First-principles data

1. Mg2InGa3O8 [R-3m, No. 166]: PBEsol atomic volume 11.0 Å^3/atom
2. orthorhombic TiNiSi: r2SCAN near-Fermi-level density of states (DOS, window half-width ≈ 0.4 eV) 0.474 states/eV per atom
3. ScAlIn2O6 [R3]: PBEsol mh* (harmonic average over directions) 1.552 m0, Hill-averaged shear modulus GH 77.28 GPa, Young's modulus (Voigt–Reuss–Hill average) 203.4 GPa, elastic stiffness constant C11 321.1 GPa, elastic stiffness constant C12 164.4 GPa, elastic stiffness constant C13 116.7 GPa
4. ZrTaC2 [R-3m, No. 166]: LDA (remark: doubtful: it includes the strain energy of another functional's geometry) ΔHf -0.87 eV per atom
5. CsCl-type LiAg [Pm-3m]: LDA (remark: doubtful: it includes the strain energy of another functional's geometry) ΔHf -0.19 eV per atom
6. zincblende MgTe: RPBE atomic volume 35.9 Å^3/atom; vs expt.: MgTe (P63mc): volume = 33.00 Å³/atom (diffraction)
7. (11-20)-oriented CdMnSe2 surface [R3m, No. 160], 6.4 Å thick film: PBEsol net magnetization 1.25 μ_B/atom
8. rocksalt InP [Fm-3m, No. 225]: rev-vdW-DF2 near-Fermi-level density of states (DOS, window half-width ≈ 0.2 eV) 0.524 states/eV per atom, mean Fermi velocity ⟨vF⟩ 7.456 10⁵ m/s
9. Ti3Co2NiGeSi2 [Pm, No. 6]: PBEsol crystal density 6.451 g cm⁻³, mean nearest-neighbour distance 2.396 Å, lattice parameter a 6.027 Å, length of lattice vector b 3.658 Å, lattice constant c 6.031 Å, β (conventional cell) 119.6 °
10. (11-20)-oriented Hf4Al2CN surface [P-3m1, No. 164], 6.4 Å thick film: PET-OMat-S (machine-learned potential) specific surface energy 1.93 J/m²
11. (10-11)-oriented hexagonal close-packed Y surface, 10.9 Å thick film: PBEsol specific surface energy 1.08 J/m²
12. MgCuClBr3 [Cm, No. 8], nanosheet, 1-layer-thick film: LDA net magnetization 0.00 μ_B/atom